DFT results

DFT (r2SCAN) predicts that Mg3Zr2Pt2 [#166] has a bare Drude plasma energy of 2.40 eV, a minimum unscreened plasma energy over polarizations of 2.33 eV, a lowest plasmon energy of 14.01 eV, an αs (opaque sample) of 48 %, a daylight transmission at 10 nm thickness of 26 % and a hyperbolic window width of 0.00 eV.
DFT (r2SCAN) gives Cu4TeSeS2 [#82] a bare Drude plasma energy of 4.02 eV, a minimum unscreened plasma energy over polarizations of 3.94 eV, a lowest plasmon energy of 2.52 eV, a width of the transparent region above the plasmon frequency of 0.05 eV, a plasmonic FOM (−Re ε/Im ε) at 633 nm of 3.5 and an αs (opaque sample) of 28 %.
DFT (r2SCAN) gives Ca5Au4Bi [P4/mmm] a bare Drude plasma energy of 5.84 eV, a minimum unscreened plasma energy over polarizations of 3.64 eV, a lowest plasmon energy of 10.83 eV, a plasmonic FOM (−Re ε/Im ε) at 633 nm of 0.90, an αs (opaque sample) of 30 % and a daylight transmission at 10 nm thickness of 50 %.
DFT (r2SCAN) predicts that BaPdZnGa2 [I-4m2] has a bare Drude plasma energy of 4.49 eV, a minimum unscreened plasma energy over polarizations of 4.33 eV, a lowest plasmon energy of 11.39 eV, a plasmonic FOM (−Re ε/Im ε) at 633 nm of 0.54, an αs (opaque sample) of 39 % and a daylight transmission at 10 nm thickness of 32 %.
DFT (r2SCAN) predicts that Sr2AgGa4Ge3 [#115] has a bare Drude plasma energy of 4.22 eV, a minimum unscreened plasma energy over polarizations of 1.40 eV, a lowest plasmon energy of 13.11 eV, a plasmonic FOM (−Re ε/Im ε) at 633 nm of 0.22, an αs (opaque sample) of 38 % and a daylight transmission at 10 nm thickness of 21 %.
DFT (r2SCAN) predicts that Sc2W2Si2C [#12] has a bare Drude plasma energy of 2.74 eV, a minimum unscreened plasma energy over polarizations of 2.42 eV, a lowest plasmon energy of 19.63 eV, an αs (opaque sample) of 48 %, a daylight transmission at 10 nm thickness of 23 % and a hyperbolic window width of 0.00 eV.
DFT (r2SCAN) predicts that Sc8GeP3Te4 [R-3m] has a bare Drude plasma energy of 3.37 eV, a minimum unscreened plasma energy over polarizations of 2.19 eV, a lowest plasmon energy of 17.00 eV, an αs (opaque sample) of 61 %, a daylight transmission at 10 nm thickness of 41 % and a hyperbolic window width of 0.25 eV.
DFT (r2SCAN) predicts that BaSn2 [Fd-3m] has a bare Drude plasma energy of 4.43 eV, a lowest plasmon energy of 11.27 eV, a plasmonic FOM (−Re ε/Im ε) at 633 nm of 0.93, an αs (opaque sample) of 27 %, a daylight transmission at 10 nm thickness of 37 % and a mean imaginary part of the interband dielectric function from 800 to 2500 nm of 35.
DFT (r2SCAN) gives Ti [#69] a bare Drude plasma energy of 4.78 eV, a minimum unscreened plasma energy over polarizations of 4.41 eV, a lowest plasmon energy of 8.77 eV, a plasmonic FOM (−Re ε/Im ε) at 633 nm of 0.10, an αs (opaque sample) of 42 % and a daylight transmission at 10 nm thickness of 34 %. As measured, Ti (P63/mmc) has a plasma energy of 2.52 eV (Drude fit by eye to infrared optical constants).
DFT (r2SCAN) predicts that Sc3GaN [#221] has a bare Drude plasma energy of 3.10 eV, a lowest plasmon energy of 0.69 eV, an onset of interband transitions of 1.10 eV, a width of the transparent region above the plasmon frequency of 0.41 eV, an αs (opaque sample) of 52 % and a daylight transmission at 10 nm thickness of 24 %.
DFT (r2SCAN) gives Sr2Pt2Si [#15] a bare Drude plasma energy of 2.84 eV, a minimum unscreened plasma energy over polarizations of 1.53 eV, a lowest plasmon energy of 12.31 eV, an αs (opaque sample) of 48 %, a daylight transmission at 10 nm thickness of 32 % and a hyperbolic window width of 0.10 eV.
DFT (r2SCAN) predicts that NiPd3Cu12 [#123] has a bare Drude plasma energy of 6.63 eV, a minimum unscreened plasma energy over polarizations of 6.54 eV, a plasmonic FOM (−Re ε/Im ε) at 633 nm of 0.63, an αs (opaque sample) of 32 %, a daylight transmission at 10 nm thickness of 28 % and a hyperbolic window width of 0.00 eV.
DFT (r2SCAN) gives ordered Ta2.5Nb2.5Rh [#12] a bare Drude plasma energy of 3.77 eV, a minimum unscreened plasma energy over polarizations of 3.56 eV, a lowest plasmon energy of 21.83 eV, a plasmonic FOM (−Re ε/Im ε) at 633 nm of 0.43, an αs (opaque sample) of 32 % and a daylight transmission at 10 nm thickness of 17 %.
DFT (r2SCAN) gives Ni2Ge [#59] a bare Drude plasma energy of 4.19 eV, a minimum unscreened plasma energy over polarizations of 3.13 eV, a lowest plasmon energy of 18.97 eV, a plasmonic FOM (−Re ε/Im ε) at 633 nm of 0.29, an αs (opaque sample) of 43 % and a daylight transmission at 10 nm thickness of 27 %.
DFT (r2SCAN) gives Ni3Si2 [#43] a bare Drude plasma energy of 3.25 eV, a minimum unscreened plasma energy over polarizations of 2.74 eV, a lowest plasmon energy of 20.93 eV, an αs (opaque sample) of 44 %, a daylight transmission at 10 nm thickness of 24 % and a hyperbolic window width of 0.00 eV.
r2SCAN+rVV10 gives AuSn5Se4 [#139] a bare Drude plasma energy of 4.36 eV, a minimum unscreened plasma energy over polarizations of 4.18 eV, a lowest plasmon energy of 15.46 eV, a plasmonic FOM (−Re ε/Im ε) at 633 nm of 0.00, an αs (opaque sample) of 39 % and a daylight transmission at 10 nm thickness of 14 %.
DFT (r2SCAN) predicts that Y6Ru5Zn [#71] has a bare Drude plasma energy of 4.44 eV, a minimum unscreened plasma energy over polarizations of 4.30 eV, a lowest plasmon energy of 11.40 eV, a plasmonic FOM (−Re ε/Im ε) at 633 nm of 0.35, an αs (opaque sample) of 40 % and a daylight transmission at 10 nm thickness of 36 %.
DFT (r2SCAN) gives FeNi2 [#63] a bare Drude plasma energy of 6.54 eV, a minimum unscreened plasma energy over polarizations of 6.28 eV, a lowest plasmon energy of 11.66 eV, a plasmonic FOM (−Re ε/Im ε) at 633 nm of 0.13, an αs (opaque sample) of 33 % and a daylight transmission at 10 nm thickness of 15 %.
DFT (r2SCAN) gives Sc2ZrNi4Ge4 [#71] a bare Drude plasma energy of 2.77 eV, a minimum unscreened plasma energy over polarizations of 2.26 eV, a lowest plasmon energy of 17.18 eV, an αs (opaque sample) of 48 %, a daylight transmission at 10 nm thickness of 24 % and a hyperbolic window width of 0.00 eV.
DFT (r2SCAN) gives Pt6In5B2 [#189] a bare Drude plasma energy of 4.38 eV, a minimum unscreened plasma energy over polarizations of 4.17 eV, a lowest plasmon energy of 13.39 eV, an αs (opaque sample) of 44 %, a daylight transmission at 10 nm thickness of 25 % and a hyperbolic window width of 0.00 eV.
DFT (r2SCAN) predicts that Yb2Pt [#62] has a bare Drude plasma energy of 1.87 eV, a minimum unscreened plasma energy over polarizations of 1.76 eV, a lowest plasmon energy of 12.03 eV, a plasmonic FOM (−Re ε/Im ε) at 633 nm of 0.05, an αs (opaque sample) of 43 % and a daylight transmission at 10 nm thickness of 24 %.
DFT (r2SCAN) predicts that YPdAl [#57] has a bare Drude plasma energy of 3.37 eV, a minimum unscreened plasma energy over polarizations of 3.09 eV, a lowest plasmon energy of 13.94 eV, a plasmonic FOM (−Re ε/Im ε) at 633 nm of 0.49, an αs (opaque sample) of 39 % and a daylight transmission at 10 nm thickness of 36 %.
DFT (r2SCAN) predicts that ZrRh3In2 [Cmmm] has a bare Drude plasma energy of 3.34 eV, a minimum unscreened plasma energy over polarizations of 1.57 eV, a lowest plasmon energy of 12.82 eV, an αs (opaque sample) of 49 %, a daylight transmission at 10 nm thickness of 27 % and a hyperbolic window width of 0.00 eV.
DFT (r2SCAN) predicts that Ba2Zn6Ge3 [P-62m] has a bare Drude plasma energy of 2.63 eV, a minimum unscreened plasma energy over polarizations of 1.76 eV, a lowest plasmon energy of 11.66 eV, an onset of interband transitions of 0.55 eV, an αs (opaque sample) of 49 % and a daylight transmission at 10 nm thickness of 15 %.
r2SCAN+rVV10 predicts that K2CaInSb2 [#72] has a bare Drude plasma energy of 2.03 eV, a minimum unscreened plasma energy over polarizations of 0.60 eV, a lowest plasmon energy of 0.80 eV, an onset of interband transitions of 0.54 eV, a width of the transparent region above the plasmon frequency of 0.00 eV and an αs (opaque sample) of 67 %.
DFT (r2SCAN) gives Sc3IrAu2 [#123] a bare Drude plasma energy of 5.20 eV, a minimum unscreened plasma energy over polarizations of 4.08 eV, a lowest plasmon energy of 12.36 eV, a plasmonic FOM (−Re ε/Im ε) at 633 nm of 0.59, an αs (opaque sample) of 40 % and a daylight transmission at 10 nm thickness of 54 %.
DFT (r2SCAN) gives ordered YGa4.5Al0.5 [#123] a bare Drude plasma energy of 5.97 eV, a minimum unscreened plasma energy over polarizations of 5.22 eV, a lowest plasmon energy of 14.11 eV, a plasmonic FOM (−Re ε/Im ε) at 633 nm of 0.88, an αs (opaque sample) of 21 % and a daylight transmission at 10 nm thickness of 10 %.
DFT (r2SCAN) gives LaNi4Zn8 [I4/mmm] a bare Drude plasma energy of 4.61 eV, a minimum unscreened plasma energy over polarizations of 3.42 eV, a lowest plasmon energy of 13.11 eV, a plasmonic FOM (−Re ε/Im ε) at 633 nm of 0.16, an αs (opaque sample) of 36 % and a daylight transmission at 10 nm thickness of 26 %.
DFT (r2SCAN) predicts that Ba2MgAl3Sn4 [#115] has a bare Drude plasma energy of 4.72 eV, a minimum unscreened plasma energy over polarizations of 0.95 eV, a lowest plasmon energy of 11.68 eV, an αs (opaque sample) of 42 %, a daylight transmission at 10 nm thickness of 17 % and a hyperbolic window width of 0.65 eV.
DFT (r2SCAN) predicts that RuRh2Pt [#123] has a bare Drude plasma energy of 7.79 eV, a minimum unscreened plasma energy over polarizations of 6.74 eV, a lowest plasmon energy of 9.06 eV, a plasmonic FOM (−Re ε/Im ε) at 633 nm of 1.0, an αs (opaque sample) of 18 % and a daylight transmission at 10 nm thickness of 10 %.
DFT (r2SCAN) predicts that SrCu2As2 [#129] has a bare Drude plasma energy of 4.59 eV, a minimum unscreened plasma energy over polarizations of 2.46 eV, a lowest plasmon energy of 14.63 eV, an αs (opaque sample) of 49 %, a daylight transmission at 10 nm thickness of 56 % and a hyperbolic window width of 0.39 eV.
DFT (r2SCAN) predicts that Sc2RhAl [#123] has a bare Drude plasma energy of 4.59 eV, a minimum unscreened plasma energy over polarizations of 4.35 eV, a lowest plasmon energy of 13.47 eV, an αs (opaque sample) of 46 %, a daylight transmission at 10 nm thickness of 23 % and a hyperbolic window width of 0.00 eV.